C15 Ir₂Sr by rVV10 => calculated energy gap 0.0 eV; vs experimental value: band gap 0 eV (Laves, a metal, no gap)
ordered In₀.₅Ga₀.₅N (space group R3̄m) by GGA-PBEsol => calculated energy gap 0.5 eV; vs experimental value: In0.5Ga0.5N (alloy, wurtzite, P63mc): band gap 1.75 eV (film, 295 K, optical absorption)
NaAu2Sb (space group Fm-3m) by WC => calculated energy gap 0.0 eV
boron nitride (BN) (space group P6̄m2), ε_biax = +3% in the (0001) plane by GW (G0W0 from PBE) => calculated energy gap 5.7 eV; vs experimental value: unstrained BN (P-6m2): optical gap 6.04 eV (deep-UV cryogenic micro-photoluminescence of the exciton)
yttrium monosulfide (YS) (space group Fm3̄m), same cell size and shape as YSe by r²SCAN => calculated energy gap 0.0 eV; vs experimental value: unstrained YS (Fm-3m): band gap 0 eV (a metal, no gap)
ordered RbI₀.₇₅Br₀.₂₅ (space group Pm3̄m) by HSEsol => calculated energy gap 4.9 eV
magnesium germanium nitride (MgGeN₂) (space group P3m1), ε_biax = +1.6% in the (0001) plane by DFT-LDA (remark: doubtful: the gap is so narrow that the bands may be crossed or inverted) => calculated energy gap 0.0 eV; vs experimental value: MgGeN2 (Pna21): band gap 4.28 eV (film, optical transmittance)
LiBGeO4 (space group I-4) by HSE06@PBE => calculated energy gap 6.7 eV
potassium hydride (KH) (space group Fm3̄m), same cell size and shape as RbH by GW (G0W0 from PBE) => calculated energy gap 6.0 eV
cadmium sulfide (CdS) (space group P6₃mc), same cell size and shape as CdSe by HSE06@PBE => calculated energy gap 1.8 eV; vs experimental value: unstrained CdS (P63mc): band gap 2.4 eV (295 K)
argutite (germanium dioxide), pressure: 12 GPa by HSE06@PBE => calculated energy gap 4.1 eV; vs experimental value: GeO2 (rutile, P42/mnm) at ambient pressure: band gap 4.68 eV (10 K, optical absorption)
HfSiC2 (space group P3m1), +2% uniaxial strain along [1-100] by DFT-LDA => calculated energy gap 1.3 eV
ordered In₀.₇₅Ga₀.₂₅P (space group P4̄3m) by PBE0@PBE => calculated energy gap 2.2 eV; vs experimental value: In0.75Ga0.25P (P63mc): band gap 1.6 eV (nanostructure, 10 K, photoluminescence assigned to band-to-band emission)
AlBN2 (space group P3m1), -2.25% uniaxial strain along [1-100], other dimensions held by GGA-PBE => calculated energy gap 4.1 eV
Zn₂MgTe₃ (space group P3m1) by r²SCAN => calculated energy gap 2.0 eV
LuNi2Ga2 (space group I4/mmm), on the lattice of LuNi2Si2 by r²SCAN => calculated energy gap 0.0 eV
β-magnesium silicide, +1.6% [111] uniaxial strain, lateral dimensions fixed by GGA-PBEsol (remark: doubtful: the gap is so narrow that the bands may be crossed or inverted) => calculated energy gap 0.1 eV; vs experimental value: unstrained Mg2Si (cubic, Fm-3m): band gap 0.77 eV
ordered Cd₀.₅Zn₀.₅ (space group Fd3̄m) by r²SCAN+rVV10 => calculated energy gap 0.0 eV
cubic cadmium fluoride, pressure: 12 GPa by GGA-PBEsol => calculated energy gap 3.2 eV; vs experimental value: CdF2 (Fm-3m) at ambient pressure: band gap 8.0 eV (approximate)
wurtzite gallium nitride, ε_biax = +1.6% in the (112̄0) plane by GW (G0W0 from PBE) => calculated energy gap 2.8 eV; vs experimental value: unstrained GaN (wurtzite, P63mc): band gap 3.44 eV (300 K)
LaIrSi3 (space group I4mm), +2% biaxial strain in the (001) plane, other dimensions held by PW91 => calculated energy gap 0.0 eV; vs experimental value: unstrained LaIrSi3 (I4mm): band gap 0 eV (a metal, no gap)
δ-AuSn (space group P63/mmc), +1.6% biaxial strain in the (11-20) plane by GGA-PBEsol => calculated energy gap 0.0 eV; vs experimental value: unstrained AuSn (B8_1, P63/mmc): band gap 0 eV (a metal, no gap)
Al2AsP (space group P-4m2), 2 + 2 superlattice by HSE06@PBE => calculated energy gap 2.1 eV
Rb₂ClF (space group P4/mmm) by HSE06@PBE => calculated energy gap 6.6 eV